Computed values

monoclinic Li₂LuBiTe₄ [#10] / AM05 / volume: 28.0 Å³ per atom
MnCo2Ge [Fm-3m] / DFT-HSE06 / volume: 11.8 Å³ per atom
tetragonal Hg₃Zn₄Te₇ [#119] / DFT-PBEsol / volume: 30.7 Å³ per atom
rhombohedral CsIrO₂ [#166] / DFT-r2SCAN / volume: 15.0 Å³ per atom
tetragonal Na₂ZnSiTe₄ [#82] / SCAN+rVV10 / volume: 31.8 Å³ per atom
tetragonal K₂LiScI₂Br₄ [#87], ε_biax = +0.75% in the (110) plane / DFT-PBEsol / volume: 31.1 Å³ per atom
orthorhombic TaVN₂ [#51] / DFT-PBEsol / volume: 9.6 Å³ per atom
ZnTa2O6 [Imm2] / GAM / volume: 12.5 Å³ per atom [observed: ZnTa2O6 (Pbcn): volume 11.32 Å³/atom (diffraction)]
tetragonal lanthanum oxybromide (LaOBr) [#129] / DFT-PBEsol / volume: 20.7 Å³ per atom [observed: volume 21.07 Å³/atom (diffraction)]
NbGeP [P4/nmm] / HISS / volume: 15.6 Å³ per atom
orthorhombic AlB₂N₃ [#44] / DFT-r2SCAN / volume: 7.3 Å³ per atom
tetragonal Zr₃Te₂ [#139] / r2SCAN+D3(BJ) / volume: 25.4 Å³ per atom
tetragonal CaCuGaAl₂ [#107] / DFT-HSE06 / volume: 18.8 Å³ per atom
cubic Pt₄In₇Sn [#215] / DFT-r2SCAN / volume: 22.0 Å³ per atom
orthorhombic Ti₄N₃ [#65] / DFT-PBEsol / volume: 10.5 Å³ per atom
ZrSnS3Se [C2/m] / PET-OMAD-S (machine-learned potential) / volume: 23.5 Å³ per atom